Calculated properties

Within hybrid DFT (HSE06), Al2TiN2 (P-6m2) is found to have a theoretical energy band gap of 0.00 eV.

Experimentally, Ca2PbO4 (Pbam) has a band gap of 2.94 eV (orthorhombic, powder). Ca2PbO4 (No. 55) was studied in hybrid DFT (HSE06), where its theoretical energy band gap equals 2.76 eV.

MgHfTi2 (No. 164) was studied in DFT (r2SCAN), where its theoretical energy band gap equals 0.00 eV.

Within hybrid DFT (HSE06), BiScO4 (No. 83) is found to have a theoretical energy band gap of 2.37 eV.

ordered BaSr1.5Ca0.5B2O6 (No. 10) was studied in hybrid DFT (HSE06), where its theoretical energy band gap equals 5.35 eV.

Within DFT (r2SCAN), Ti4NiHg4 (No. 139) is found to have a theoretical energy band gap of 0.00 eV.

YMg2Ni (No. 63) was studied in DFT (r2SCAN), where its theoretical energy band gap equals 0.00 eV.

CsSi3BP4 (No. 1) was studied in hybrid DFT (HSE06), where its theoretical energy band gap equals 2.14 eV.

LiBa7Ir8F48 (No. 1) was studied in DFT (r2SCAN), where its theoretical energy band gap equals 0.00 eV.

In the lab, Hg (solid, R-3m) shows a band gap of 0 eV (a metal, no gap). Hg (No. 191) was studied in DFT (r2SCAN), where its theoretical energy band gap equals 0.00 eV.

Within hybrid DFT (HSE06), NpV2O6 (No. 12) is found to have a theoretical energy band gap of 2.65 eV.

Within hybrid DFT (HSE06), Hf2ZrO5Se (No. 14) is found to have a theoretical energy band gap of 2.51 eV.

Within hybrid DFT (HSE06), Ge3SeS2 (No. 62) is found to have a theoretical energy band gap of 1.59 eV.

Within DD-r²SCANH with spin-orbit coupling, CeSiO4 (No. 141) is found to have a theoretical energy band gap of 3.54 eV.

Ba8Sr8Y8Al5Si3O37N3 (No. 1) was studied in hybrid DFT (HSE06), where its theoretical energy band gap equals 4.16 eV.

Sr12BiV7O32 (No. 1) was studied in hybrid DFT (HSE06), where its theoretical energy band gap equals 3.98 eV.